Calculated properties

LDA run on copper monoselenide (CuSe) (P4/nmm), two-dimensional crystal, 3-layer finished: DOS near EF (about ±0.2 eV) = 0.720 states/eV per atom
r2SCAN+rVV10 run on TiGeO4 (100) surface (Cmmm), slab thickness = 12.8 Å finished: theoretical Eg = 2.0 eV
r2SCAN run on TlGeI3 (Cmcm), neutral Ge vacancy, 30-atom cell finished: average outward displacement of the defect's nearest neighbors = 0.144 Å, largest host-atom relaxation distance = 0.944 Å
PBE run on GeWO5 (Pmc2_1) finished: average volume per atom = 15 Å³ per atom
PBE run on nickel (Ni) (Fm-3m), (001) facet, slab thickness = 14.1 Å finished: E_vac − EF = 4.9 eV [experiment: work function = 5.22 eV ((001) face)]
PBEsol run on ordered Ge1.5SnSi0.5N4 (R-3m) finished: heat of formation = -0.2 eV per atom
r2SCAN run on titania (TiO2) (Pnma), bromine substitutional on oxygen (2-fold site), 1 of 16 replaced (remark: doubtful: it includes the strain energy of another functional's geometry) finished: substitutional energy = 3.3 eV
PBE run on TiSi (P63/mmc), (10-10) surface, 8.9 Å film finished: DOS near EF (about ±0.2 eV) = 0.612 states/eV per atom
MS2 run on Li4SeS (P4/mmm) finished: average volume per atom = 16 Å³ per atom
HSE06 run on wurtzite indium(III) nitride (P6_3mc) finished: theoretical Eg (direct) = 0.574 eV [experiment: band gap = 0.7 eV (photoluminescence)]
PBEsol run on Ga3AsBi2 (010) surface (Imm2), slab thickness = 19.4 Å finished: mean nearest-neighbour (NN) spacing = 2.561 Å, height difference between the highest and lowest nuclei in the film = 17.78 Å, closest atom–atom distance = 2.449 Å
PBEsol run on alpha-quartz-type carbon dioxide (0001) surface, slab thickness = 4.6 Å finished: specific surface energy = -0.7 J/m²
LDA run on 2H-tin(IV) sulfide, two-dimensional crystal, 2-layer finished: cleavage energy Ecl = 0.2 J/m²
PBEsol run on BaSr, (010) film, about 13 Å thick ({110} on the underlying cubic axes), with Ca for the outermost Ba finished: DOS near EF (about ±0.2 eV) = 1.199 states/eV per atom
HSE06 run on lanthanum yttriate (LaYO3) (P-3m1), (11-20) facet, slab thickness = 3.8 Å finished: theoretical Eg = 3.9 eV
optB88-vdW run on SbPO5 (C2/c), fluorine substitutional on oxygen (site 3 of 3), 1 of 20 replaced finished: theoretical largest spacing between adjacent energy levels near the Fermi level = 1.870 eV, theoretical energy of the lowest unoccupied state relative to the highest occupied state = 0.000 eV
PBEsol run on BiScSb2Te6, lead substitutional on antimony (site 1 of 2) in a sheet, 1 of 4 replaced finished: a = 4.222 Å, lattice parameter b = 7.402 Å, thickness d from the bottommost to the topmost atom = 7.340 Å, mean dopant-site bond length (CN = 6) = 3.139 Å, relative variation of the area per atom = 0.596 %
HSE06 run on ordered Mg0.5Zn0.5Cl2, two-dimensional crystal finished: theoretical Eg = 6.0 eV
HSE06@PBE run on cinnabar cadmium(II) telluride (10-10) surface (P3_121), slab thickness = 9.1 Å finished: IP = 5.3 eV [experiment: CdTe (F-43m): ionisation energy = 5.9 eV (photoemission threshold)]
PET-MAD-S 1.6 (machine-learned potential) run on PtInGa (F-43m), Pb substituting for Ga, 1 in 8 finished: substitutional energy = 0.7 eV
PBEsol run on diamond-cubic germanium (001) surface, H-capped slab of thickness 8.5 Å finished: electron affinity = 3.6 eV
PBE+D3(BJ) run on ordered MoS0.5SeTe0.5 (P2_1/m) finished: a = 5.694 Å, lattice parameter b = 3.304 Å, lattice constant c = 13.22 Å
PBE run on beta-magnesium diphosphate (110) surface (C2/m), slab thickness = 10.0 Å finished: IP = 7.4 eV
LDA run on Ta2PdS6 (C2/m) finished: average volume per atom = 18 Å³ per atom [experiment: volume = 19.25 Å³/atom (diffraction)]